Benchmark for Be(NO3)2·4H2O (I-42d)

### Density
| source | value | notes |
|---|---|---|
| r²SCAN+rVV10 | 1.7 g/cm³ | calculated |
| expt. | 1.59 g/cm³ | single crystal, measured density |

### Volume
| source | value | notes |
|---|---|---|
| r²SCAN+rVV10 | 9.53 Å³/atom | calculated |
| expt. | 10.08 Å³/atom | diffraction |